Computed values

1. CsAgCl2 (R-3m): r²SCAN volume per atom 32.6 Å^3/atom; vs observed: CsAgCl2 (Cmcm): volume 29.84 Å³/atom (diffraction)
2. TaNi3Al2 (Cmmm): r²SCAN volume per atom 12.7 Å^3/atom
3. arsenic (Cmmm): PBE volume per atom 21.8 Å^3/atom; vs observed: As (R-3m): volume 21.52 Å³/atom (299 K, diffraction)
4. K5CuSb2 (P63/mmc): r²SCAN volume per atom 38.8 Å^3/atom
5. Rb6V11O28 (P1): r2SCAN+U volume per atom 15.6 Å^3/atom
6. GdCu3Ga2 (Cmmm): r²SCAN volume per atom 15.6 Å^3/atom
7. Na3TlCl4 (Pm-3m): r2SCAN+rVV10 volume per atom 25.6 Å^3/atom
8. Zr2Al3C4 (P3m1): r²SCAN volume per atom 12.1 Å^3/atom
9. SrBe3O4 (P-62c): r²SCAN volume per atom 10.2 Å^3/atom; vs observed: volume 10.21 Å³/atom (diffraction)
10. NaLiB2O4 (R3): r2SCAN+rVV10 volume per atom 9.6 Å^3/atom
11. samarium metaborate (C2): r²SCAN volume per atom 11.0 Å^3/atom; vs observed: SmB3O6 (C2/c): volume 10.00 Å³/atom (diffraction)
12. URhB (P6_3/mmc): PBE volume per atom 15.3 Å^3/atom
13. potassium metagermanate (Cmc2_1): r2SCAN+U volume per atom 18.1 Å^3/atom
14. Ag6V2O7 (P1): r²SCAN volume per atom 14.5 Å^3/atom
15. LiMnAs (P4/nmm): r²SCAN volume per atom 17.4 Å^3/atom; vs observed: volume 18.72 Å³/atom (diffraction)
16. Na2Ga2SnS6 (Fdd2): r2SCAN+rVV10 volume per atom 24.4 Å^3/atom
17. cobalt(II) selenide (F-43m): r2SCAN+rVV10 volume per atom 20.7 Å^3/atom; vs observed: CoSe (P63/mmc): volume 15.12 Å³/atom (diffraction)
18. Rb2CuInI6 (I4): r2SCAN+rVV10 volume per atom 38.0 Å^3/atom
19. cadmium metagermanate (R-3c): r²SCAN volume per atom 10.3 Å^3/atom; vs observed: CdGeO3 (C2/c): volume 12.98 Å³/atom (diffraction)
20. Rb4Co3O8 (P-4): r2SCAN+U volume per atom 17.5 Å^3/atom
21. Li2IrSb (F-43m): r²SCAN volume per atom 15.0 Å^3/atom
22. LaTeBr (P2_1/c): PBE volume per atom 37.5 Å^3/atom
23. K3VAs2 (Ibam): r²SCAN volume per atom 31.3 Å^3/atom
24. VWMn2 (Fm-3m): PBE volume per atom 12.7 Å^3/atom
25. Ti3Re3Si2B (P-6): r²SCAN volume per atom 13.6 Å^3/atom
26. LiNiCuGe (F-43m): r²SCAN volume per atom 11.7 Å^3/atom
27. Rb2Pb2S3 (I213): PBEsol volume per atom 35.9 Å^3/atom
28. LiMn3CrO8 (R3m): r²SCAN volume per atom 10.3 Å^3/atom
29. LiCoPdF6 (Cmmm): r²SCAN volume per atom 11.6 Å^3/atom
30. NaMnO2 (Cmc21): r2SCAN+U+rVV10 volume per atom 10.8 Å^3/atom; vs observed: NaMnO2 (C2/m): volume 10.70 Å³/atom (diffraction)
31. Pb2ZnTeO6 (R3): HSE06 volume per atom 13.1 Å^3/atom
32. RbLiGe2S5 (P2221): r2SCAN+rVV10 volume per atom 23.1 Å^3/atom